First-principles data

Measurements on InGaO3 (β-Ga2O3 type, C2/m) find a band gap of 3.3 eV (approximate). Within SCAN+rVV10, InGaO3 II is found to have a calculated band gap of 2.13 eV.
tetragonal MgAl2GeN4 (I-42m) (+3% biaxial strain in the (100) plane) was studied in HSE06, where its calculated band gap equals 4.31 eV.
Within LDA, ZnAt2 (P42/nmc) is found to have a calculated band gap of 1.12 eV.
cubic In4AsBi3 (P-43m) (on the lattice of Ga4AsBi3) was studied in HSE06, where its calculated band gap equals 0.00 eV.
Within HSE06, trigonal In2AlP2As (P3m1) (-0.5% biaxial strain in the (0001) plane) is found to have a calculated band gap of 1.84 eV.
Experiment gives unstrained ScGe2 (Cmcm) a band gap of 0 eV (a metal, no gap). orthorhombic scandium digermanide (ScGe2) (Cmcm) (+1.2% uniaxial strain along [001]) was studied in PBEsol+SOC, where its calculated band gap equals 0.00 eV.
Within RS-DDH, rhombohedral LaAlCO (R-3m) is found to have a calculated band gap of 0.90 eV.
tetragonal lithium cyanamide (Li2CN2) (I4/mmm) was studied in GW (G0W0 from PBE), where its calculated band gap equals 5.91 eV.
Experiment gives K0.5Bi0.5TiO3 (alloy, P4mm) an optical gap of 3.01 eV (ceramic, direct-gap Tauc plot, UV-visible Tauc plot). Within HSE06, orthorhombic KBiTi2O6 (Pmm2) is found to have a calculated band gap of 4.44 eV.
Within GW (G0W0 from r²SCAN), Cd2ZnS2Te (I-4m2) is found to have a calculated band gap of 1.60 eV.
Within HISS, triclinic Ag2InGaTeSe3 (P1) is found to have a calculated band gap of 1.60 eV.
cubic HfRuIrAl (F-43m) (on the lattice of TiRuIrAl) was studied in M11, where its calculated band gap equals 4.59 eV.
Experimentally, unstrained BeSe (F-43m) has a band gap of 4.2 eV. wurtzite BeSe (P63mc) (+1.5% biaxial strain in the (11-20) plane) was studied in HSE06, where its calculated band gap equals 4.08 eV.
Within DSH+SOC, rhombohedral BeCd4S2Se3 (R3m) is found to have a calculated band gap of 1.94 eV.
tetragonal Tl3Cd2Cl7 (I4/mmm) was studied in HISS+SOC, where its calculated band gap equals 4.31 eV.
Within PBEsol, Ti4ZnCoN2 (Amm2) is found to have a calculated band gap of 0.00 eV.
Experiment gives ZnSnO3 (R3c) a band gap of 3.4 eV. LiNbO3-type zinc metastannate was studied in TASK, where its calculated band gap equals 2.82 eV.
Within HSE06, orthorhombic BaAuSi (Pmma) (on the lattice of SrAuSi) is found to have a calculated band gap of 0.00 eV.
Within HSE06, rhombohedral MgCdZnTe3 (R3m) is found to have a calculated band gap of 1.96 eV.
rhombohedral BaRh2Sn (R-3m) (-0.75% uniaxial strain along [0001]) was studied in HSE12s, where its calculated band gap equals 0.00 eV.
Within HSE06, monoclinic Ag2HgGeS2Te2 (C2) (-4.5% uniaxial strain along [010]) is found to have a calculated band gap of 0.74 eV.
tetragonal Sr4SbTe2Cl (I4/mmm) (-1.2% biaxial strain in the (100) plane) was studied in r2SCAN, where its calculated band gap equals 1.36 eV.
Within HISS+SOC, tetragonal ZnIn2SnP4 (I-42m) is found to have a calculated band gap of 1.81 eV.
Within HSEsol, YNiB2 (Amm2) (+0.75% uniaxial strain along [100]) is found to have a calculated band gap of 0.00 eV.